DFT results

Compound	Symmetry	System	experimental value	Theory	Remark	Highest-frequency Γ mode without LO–TO splitting [cm-1]
zinc-blende Sn0.5Ge0.5	-	under an applied pressure of 6 GPa	-	LDA	without LO-TO splitting	261
vacancy-ordered double perovskite cesium hexachlorostannate(IV)	Fm-3m, cubic	(001) biaxial strain, ε = +1%	unstrained Cs2SnCl6 (vacancy-ordered double perovskite, Fm-3m): highest zone-centre phonon = 308 cm⁻¹ (powder, Raman spectroscopy)	PBE	without LO-TO splitting	282
cubic LiHgP	F-43m, cubic	+3% (111) biaxial strain, out-of-plane dimension fixed	-	PBE+D3(BJ)	without LO-TO splitting	253
tetragonal KScSn2O6	P4/mmm, tetragonal	-	-	SevenNet-l3i5 (machine-learned potential)	without LO-TO splitting	822